{"formula": "ordered Ga0.75Al0.25N", "sg": "P3m1", "xc": "PBE+D3(BJ)", "theoretical Eg [eV]": 2.46, "lab value": "Ga0.75Al0.25N (alloy): optical gap 4.2 eV (film, nanostructure, 10 K, approximate absorption edge, waveguide layer in GaN quantum dot heterostructure, photoluminescence excitation)"}
{"formula": "rock-salt ZrN", "sg": "Fm-3m", "xc": "rSCAN", "density of states within about 0.2 eV of the Fermi energy [states/eV per atom]": 0.323, "⟨vF⟩ [10⁵ m/s]": 10.49, "Voigt–Reuss–Hill shear modulus [GPa]": 161.2, "Hill Young's modulus EH [GPa]": 402.2, "elastic stiffness constant C11 [GPa]": 566.9, "elastic stiffness constant C12 [GPa]": 115.0, "lab value": "shear modulus 159 GPa (NaCl type), Young's modulus 510 GPa (fcc), C11 471 GPa (295 K, neutron scattering), C12 88 GPa (295 K, neutron scattering)"}
{"formula": "2H-CuScO2", "sg": "P6_3/mmc", "xc": "PBE", "theoretical Eg [eV]": 2.34, "lab value": "CuScO2 (3-layer polytype, R-3m): optical gap 3.88 eV (powder, UV-vis absorption spectra)"}
{"formula": "ZrWGe4", "sg": "P2", "case": "+1.5% biaxial strain in the (001) plane", "xc": "PET-MAD-S 1.6 (machine-learned potential)", "energy difference ΔE with respect to the unstrained lattice [meV/atom]": 6.948, "mean in-plane normal stress in the tension-positive convention [GPa]": 4.375}